Calculated properties

Si2N2O (Cmc21); LDA; mean atomic volume: 11.8 Å³ per atom [measured: volume = 11.82 Å³/atom (diffraction)]
HfZrTi2N4 (P4/mmm); HSEsol; theoretical energy gap: 0.00 eV